Computed values

HSE06+D3 run on Na2PdSe2 (space group Cmc21, No. 36) finished: theoretical least direct gap = 2.21 eV, theoretical band gap with spin-orbit coupling = 1.57 eV, density = 4.96 g/cm³, energy above competing phases = -43 meV/atom
HSE06 run on Sr6N3ClF2 (space group P-3m1, No. 164) finished: theoretical least direct gap = 2.78 eV
r2SCANh run on CuIn3P2Te2 (space group P-4m2) finished: theoretical least direct gap = 0.82 eV, density = 5.42 g/cm³, energy above competing phases = 13 meV/atom
HSE06 run on AgHg2GaTe4 (space group I-42m) finished: theoretical least direct gap = 0.61 eV
HSE06+D3 run on NaInS2 (space group R-3m, No. 166) finished: theoretical least direct gap = 3.13 eV, theoretical band gap with spin-orbit coupling = 2.88 eV, density = 4.23 g/cm³, energy above competing phases = -87 meV/atom [experiment: band gap 2.3 eV]
HSE06 run on BaCu2GeSe4 (space group P3121, No. 152) finished: theoretical least direct gap = 1.60 eV [experiment: band gap 1.88 eV (powder)]
HSE06 run on MgCdSeS (space group P3m1) finished: theoretical least direct gap = 2.39 eV, theoretical band gap with spin-orbit coupling = 2.25 eV
HSE06 run on Cu4TiTe4 (space group I-42m, No. 121) finished: theoretical least direct gap = 1.84 eV